First-principles data

SrBiS2F, sulfur-site arsenic (As_S) (4-fold site) in a sheet, 12.5% As doping / GGA-PBEsol / out-of-plane distance between the outermost atoms 11.32 angstrom / average nearest-neighbor distance at the 4-coordinate dopant site 2.903 angstrom / relative change in area per atom -0.302 %
TaW3 (No. 65), (010) face, 4.5 Å thick film / rev-vdW-DF2 (remark: doubtful: it includes the strain energy of another functional's geometry) / surface energy γ 3.32 J m-2
Ru (Fm-3m), (111) surface, 6.5 Å film / GGA-PBEsol / surface energy γ 2.67 J m-2
TaW2MoN4 (No. 156), neutral tantalum vacancy defect (Vac_Ta), 32-atom supercell / GGA-PBE / density of states within about 0.4 eV of the Fermi energy 0.488 states/eV per atom
TaMo3S4Se4 (P3m1), neutral Se vacancy (site 2 of 4), 36-atom cell, from the pure elements / rev-vdW-DF2 / defect formation enthalpy ΔHf 2.87 eV
MnBi2P2I2 (No. 166), atomically thin sheet, layer count 2 / DFT-LDA / workfunction 4.98 eV
PdNiGe2 (No. 31), (010) face, 11.2 Å thick film / r2SCAN meta-GGA / workfunction 4.64 eV
LuTaO4 (No. 7), (010) face, 15.1 Å thick film / PBE+rVV10L (remark: doubtful: it includes the strain energy of another functional's geometry) / surface energy γ 0.80 J m-2
InGaAl4N6 (No. 8), nitrogen-site sulfur (S_N) (site 5 of 6), 8.33% S doping / GGA-PBE / lattice parameter a 12.09 angstrom / unit-cell edge length b 3.241 angstrom / c-axis length 7.827 angstrom / average nearest-neighbor distance at the 4-coordinate dopant site 2.324 angstrom / change in average atomic volume 5.855 %
GeSi2C2Sn (Cm), (010) surface, 3.5 Å film / GGA-PBE / ionization energy 4.97 eV
Al4SbAs3 (P-42m), neutral Al-on-As antisite (site 2 of 2), under +1.5% of biaxial strain in the (001) plane, 64-atom cell / GGA-PBEsol / mean outward NN displacement Δr around the defect 0.095 angstrom / displacement d_max of the most displaced host atom 0.191 angstrom
ordered W0.5Mo0.5N (No. 194), tungsten-site titanium (Ti_W), 1-in-8 replacement / WC / density of states within about 0.4 eV of the Fermi energy 0.328 states/eV per atom
NiSi2 (I4/mcm), neutral Si vacancy, under +0.8% of biaxial strain in the (001) plane, 24-atom cell / GGA-PBEsol / mean outward NN displacement Δr around the defect 0.121 angstrom / displacement d_max of the most displaced host atom 0.193 angstrom
Ta2O5 (No. 65), (010) face, 19.4 Å thick film / DFT-LDA / calculated minimum vertical band gap 1.907 eV; vs lab value: bulk Ta2O5 (Amm2): band gap = 4.0 eV (powder, diffuse reflectance)
Ga2Al5As5Sb2 (Cm), Sn substituting for Al (site 1 of 5), 1 in 15 / DFT-LDA / calculated energy separation between the highest filled and lowest empty states 0.000 eV
Co2Pd3PtNi2 (No. 38) / rVV10 / density of states within about 0.4 eV of the Fermi energy 1.301 states/eV per atom / DOS spin polarization near EF -59.11 % / maximum spin magnetic moment on a single atom 1.898 μB
ε-TiH2, hydrogen-site oxygen (O_H), 25% O doping / r2SCAN meta-GGA / lattice parameter a 3.221 angstrom / c-axis length 4.592 angstrom / average nearest-neighbor distance at the 10-coordinate dopant site 2.169 angstrom / change in average atomic volume 11.50 %
SiAs2O7 (No. 176) / r2SCAN meta-GGA / atomic volume 12.9 Å³/atom
K2Sb2Al2O7 (No. 164), antimony-site lead (Pb_Sb), 1-in-4 replacement / GGA-PBE / net μ_spin per cell 1 μB / maximum spin magnetic moment on a single atom 0.168 μB
In4AlP5 (Cm), neutral In vacancy (site 4 of 4), 30-atom cell, from the pure elements / GGA-PBEsol / defect formation enthalpy ΔHf 4.31 eV
rutile TiO2 (P42/mnm) / DFT-LDA (remark: doubtful: it includes the strain energy of another functional's geometry) / E_form -3.43 eV per atom; vs lab value: formation enthalpy = -912 kJ/mol (rutile, 298 K)
GaP, (110) face, 15.6 Å thick film / GGA-PBE / calculated energy gap 1.18 eV; vs lab value: bulk GaP (F-43m): band gap = 2.2 eV (surface-barrier photoresponse)
Hf2ZrTiO8 (No. 6), neutral hafnium vacancy defect (Vac_Hf) (site 1 of 2), 24-atom supercell / GGA-PBE / net μ_spin per cell 4 μB / maximum spin magnetic moment on a single atom 0.668 μB
PtCuAl4 (No. 123), (101) face, 6.7 Å thick film / DFT-LDA / density of states within about 0.2 eV of the Fermi energy 0.335 states/eV per atom
r-BN (No. 160), neutral boron vacancy defect (Vac_B), B-rich limit, 32-atom supercell / SevenNet-0 (machine-learned potential) (remark: doubtful: it includes the strain energy of another functional's geometry) / defect formation enthalpy ΔHf 9.70 eV
Sc2TiSiO7 (No. 8) / SevenNet-0 (machine-learned potential) / shear modulus (VRH average) 53.78 GPa / modulus of elasticity (Hill average) 142.3 GPa / largest normal-mode wavenumber at the simulation cell's Brillouin-zone center 948.1 cm⁻¹ / Voigt-Reuss-Hill Poisson ratio ν_VRH 0.323 / polycrystalline longitudinal sound velocity 7.866 km s⁻¹ / transverse elastic wave velocity in the polycrystal 4.021 km s⁻¹
ScGe2SbTe5 (No. 156), neutral germanium antisite on the tellurium site (Ge_Te) (next to 3 Sc), 36-atom simulation cell, with respect to the elemental phases / rev-vdW-DF2 / defect formation enthalpy ΔHf 2.89 eV
Ta2NbV3N6 (P31m) / vdW-DF-cx (remark: doubtful: it includes the strain energy of another functional's geometry) / E_form -0.95 eV per atom
B6P5N (No. 157) / MACE-MPA-0 (machine-learned potential) / atomic volume 11.2 Å³/atom
ordered CdAs1.5P0.5 (No. 5) / PET-OMAD-S (machine-learned potential) / shear modulus (VRH average) 20.88 GPa / modulus of elasticity (Hill average) 53.88 GPa / largest normal-mode wavenumber at the simulation cell's Brillouin-zone center 356.2 cm⁻¹ / alloy formation enthalpy from the I4122 parent compounds CdAs2 and CdP2 9.927 meV per atom / Voigt-Reuss-Hill Poisson ratio ν_VRH 0.290 / polycrystalline longitudinal sound velocity 3.565 km s⁻¹
RuCuAl (No. 216), (110) face, 9.9 Å thick film / DFT-LDA (remark: doubtful: it includes the strain energy of another functional's geometry) / surface energy γ 0.24 J m-2
ordered Si0.875Ge0.125 (No. 215) / Tersoff (force field) / largest normal-mode wavenumber at the simulation cell's Brillouin-zone center 527.4 cm⁻¹ / enthalpy of mixing ΔH_mix with respect to pure Fd-3m germanium and Fd-3m silicon 3.062 meV per atom